First-principles data

[r2SCAN] θ-Fe4Al13 (C2/m): enthalpy of formation = -0.22 eV/atom
[MS2] NiAs-type PtSn: enthalpy of formation = -0.58 eV/atom [lab value: formation enthalpy = -117.2 kJ/mol (298 K, direct calorimetry)]
[revPBE] Yb2CdS4 thiospinel: enthalpy of formation = -1.30 eV/atom
[vdW-DF2] CsB3O5 (caesium triborate) (P212121): enthalpy of formation = -2.62 eV/atom
[BLYP] B2 ScAg: enthalpy of formation = -0.33 eV/atom [lab value: formation enthalpy = -52.5 kJ/mol]
[r2SCAN+D4] ThS (thorium monosulphide) (Fm-3m): enthalpy of formation = -2.08 eV/atom [lab value: formation enthalpy = -94.5 kcal/mol (single crystal, 298 K)]
[revPBE] stephanite (Ag5SbS4) (remark: it relaxed far from the starting structure): enthalpy of formation = -0.09 eV/atom
[revPBE] c-trihafnium tetranitride: enthalpy of formation = -1.34 eV/atom
[PBE] B2 cobalt monoaluminide: enthalpy of formation = -0.59 eV/atom [lab value: formation enthalpy = -26.4 kcal/mol, or -0.572 eV/atom (298 K)]
[PBE0] NiCO3 (R-3c): enthalpy of formation = -1.53 eV/atom [lab value: formation enthalpy = -694.5 kJ/mol (298.15 K)]
[optB86b-vdW] D023 zirconium trialuminide: enthalpy of formation = -0.50 eV/atom [lab value: formation enthalpy = -206 kJ/mol (at 298 K, by solution calorimetry)]
[PBE] antiferroelectric orthorhombic sodium metaniobate (Pbcm): enthalpy of formation = -2.51 eV/atom [lab value: formation enthalpy = -1299 kJ/mol (orthorhombic perovskite, powder, 298 K, oxide melt solution calorimetry with thermochemical cycle)]
[r2SCANh] scandium germanide (Sc5Ge3) (P63/mcm): enthalpy of formation = -0.93 eV/atom
[BEEF-vdW, with its ensemble's spread] C15 LuAl2: enthalpy of formation = -0.48 eV/atom
[BEEF-vdW] NaCl-type uranium(III) nitride: enthalpy of formation = -1.32 eV/atom [lab value: formation enthalpy = -69.5 kcal/mol (298 K)]
[HSEsol] B2 TiOs (Pm-3m): enthalpy of formation = -0.92 eV/atom
[r2SCAN+D4] infinite-layer LaNiO2: enthalpy of formation = -2.49 eV/atom
[BLYP] K3Ta2AsSe11 (Cc) (remark: it relaxed far from the starting structure): enthalpy of formation = -0.76 eV/atom
[r2SCAN+D3] intermetallic Re2Al (I4/mmm): enthalpy of formation = -0.32 eV/atom
[RPA] pyrite ferrous disulfide (Pa-3), on the r2SCAN structure: enthalpy of formation = -0.57 eV/atom [lab value: formation enthalpy = -171.5 kJ/mol, or -0.5925 eV/atom (pyrite, 298.15 K)]
[RPA] intermetallic Pd2ZrGa (Fm-3m), on the r2SCAN structure (remark: from hcp Zr): enthalpy of formation = -0.77 eV/atom
[RPBE] half-Heusler MnPtSn (F-43m): enthalpy of formation = -0.37 eV/atom
[revPBE] RhSi (P21/c): enthalpy of formation = -0.79 eV/atom [lab value: RhSi (P213): formation enthalpy = -122.17 kJ/mol]
[MACE-MPA-0 (a learned potential that was trained on PBE), at its own relaxed structure and not DFT's] AuCu3-type uranium trialuminide: enthalpy of formation = -0.12 eV/atom [lab value: formation enthalpy = -105.4 kJ/mol (powder, 293 K, acid solution calorimetry)]